Computed values

[PBE] B2 ScAl (Pm-3m), +3% biaxial strain in the (111) plane (remark: without LO-TO splitting): highest optical phonon frequency at Γ = 281 cm^-1
[HSE06@PBE] cubic ordered Ba₀.₇₅Sr₀.₂₅Te (Pm3̄m, #221), -1% [110] uniaxial strain: calculated band-gap energy = 2.14 eV
[optB88-vdW] cubic Rb₂KInF₆: calculated minimum direct band gap = 5.594 eV
[PET-OMat-S (machine-learned potential)] rhombohedral Cd₂SbBr (R3̄m, #166) (remark: without LO-TO splitting): highest optical phonon frequency at Γ = 113 cm^-1
[GW (G0W0 from PBE)] tetragonal ordered Sc₀.₅In₀.₅N (P4/mmm, #123): calculated minimum direct band gap = 1.530 eV
[PET-OMat-S+D3(BJ) (machine-learned potential)] rhombohedral Sb₂Se₂Te (R3̄m, #166), under biaxial strain of +3% in the (0001) plane: lowest zone-center optical phonon frequency (negative if imaginary) = 61.73 cm^-1
[r²SCAN] hexagonal TiMoN₂ (P6̄, #174), ε = +2% along [112̄0], all other strain components zero: average distance from each atom to its closest neighbor = 2.019 angstrom, shortest center-to-vertex distance in the Ti coordination polyhedron = 1.961 angstrom, maximum distance from Ti to its first-shell neighbors = 2.150 angstrom
[PBEsol] PbCdSn2S4 (C2/m), -2.25% biaxial strain in the (100) plane, other dimensions held (remark: doubtful: the gap is so narrow that the bands may be crossed or inverted): calculated minimum direct band gap = 0.461 eV
[PBE+D3(BJ)] LiAgCS3 (Cc) (remark: doubtful: it includes the strain energy of another functional's geometry): ΔEf = -0.28 eV atom⁻¹
[r²SCAN+rVV10] rhombohedral ordered Cd₀.₅Zn₀.₅Se (R3m, #160): calculated minimum direct band gap = 1.167 eV [lab value: Cd0.5Zn0.5Se (alloy, F-43m): band gap = 2.1 eV (experimental value quoted from Adachi's 2009 compilation)]
[PBEsol] GdCoNi4 (Cmmm), +1% uniaxial strain along [100]: calculated band-gap energy = 0.00 eV
[PET-MAD-S 1.6 (machine-learned potential)] LiAgTaNbO6 (R3): volume = 11.5 Å^3/atom
[PET-MAD-S 1.6 (machine-learned potential)] tetragonal Ta₄CN₂ (I4/mmm, #139): ΔEf = -0.92 eV atom⁻¹
[LDA] orthorhombic ordered PbS₀.₅Se₀.₅ (Amm2, #38): electron effective mass = 0.14 m0
[PBEsol] cubic Li₂AgIn (F4̄3m, #216): density of states within about 0.2 eV of the Fermi energy = 0.317 states/eV per atom, avg. Fermi velocity vF = 10.38 10⁵ m/s
[LDA] rhombohedral B₅P₃N₂ (R3m, #160): calculated band-gap energy = 0.54 eV
[r²SCAN] tetragonal CdSnO₂ (P4mm, #99) (remark: doubtful: it includes the strain energy of another functional's geometry): ΔEf = -1.12 eV atom⁻¹
[PET-OMAD-S (machine-learned potential)] Cd4ZnTe5 (Imm2), -3% biaxial strain in the (001) plane: volume = 32.2 Å^3/atom
[WC] orthorhombic HfSi₂O₆ (C222, #21): calculated band-gap energy = 5.06 eV
[PET-OMAD-S (machine-learned potential)] In3GaO6 (R3), +2.4% biaxial strain in the (0001) plane: strain energy = 14.24 meV/atom, mean in-plane normal stress in the tension-positive convention = 7.831 GPa
[GFN1-xTB (tight binding)] trigonal ordered Ge₀.₈₇₅Sn₀.₁₂₅ (P3m1, #156), under biaxial strain of +3% in the (0001) plane: volume = 26.2 Å^3/atom
[PBEsol] rhombohedral MnGeSe₃ (R3, #146) (remark: not the ground state): density of states within about 0.2 eV of the Fermi energy = 0.670 states/eV per atom, largest local magnetic moment (spin contribution) = 3.057 μB
[LDA] tetragonal Ca₂TiRuO₆ (P4/mmm, #123): volume = 11.0 Å^3/atom
[GFN1-xTB (tight binding)] rhombohedral NbMoS₄ (R3m, #160): density of states within about 0.2 eV of the Fermi energy = 0.746 states/eV per atom, Hill shear modulus = 19.71 GPa, Hill Young's modulus EH = 52.56 GPa, second-order elastic constant C11 = 131.9 GPa, second-order elastic constant C12 = 41.36 GPa, second-order elastic constant C13 = 12.77 GPa